Within HISS, the (001) face of pyrite lithium superoxide (12.0 Å film) is found to have a DOS near EF (about ±0.2 eV) of 0.265 states/eV per atom.
A neutral nitrogen vacancy in CsNiC2N2Br (space group I4/mmm) (28-atom cell) was studied in HSE06 hybrid DFT, where its theoretical largest eigenvalue gap in the neighborhood of the Fermi level equals 2.422 eV, its theoretical gap between the highest occupied and lowest unoccupied levels equals 2.422 eV, its net magnetic moment of the simulation cell (spin only) equals 5 μ_B and its maximum site-projected spin moment equals 1.713 μ_B.
YNiIn2 (space group Cmcm) was studied in DFT (PBEsol), where its mean atomic volume equals 20 Å^3/atom. Measurements on YNiIn2 (Cmcm) find a volume of 20.52 Å³/atom (diffraction).
A neutral O interstitial in YCu3O4 (space group Pm-3n) (32-atom cell) was studied in HSE06 hybrid DFT, where its DOS near EF (about ±0.4 eV) equals 0.265 states/eV per atom.
Within r²SCAN+rVV10, a chromium atom occupying a selenium lattice site (site 2 of 2) in γ-indium monoselenide (1 in 14) is found to have a net magnetic moment of the simulation cell (spin only) of 4 μ_B and a maximum site-projected spin moment of 4.122 μ_B.
The (010) face of Sc7Rh2Se2 (space group Imm2) (21.0 Å film) was studied in r²SCAN+SOC, where its theoretical band gap equals 0.0 eV.
The (100) surface of Ti2ZnSn (space group I4/mmm) (6.0 Å film) was studied in DFT (PBEsol), where its surface energy σ equals 1.6 J/m^2.
MgZnSe2 (space group Pna21) was studied in r²SCAN+rVV10, where its orientationally averaged effective hole mass (harmonic average) equals 0.456 m₀.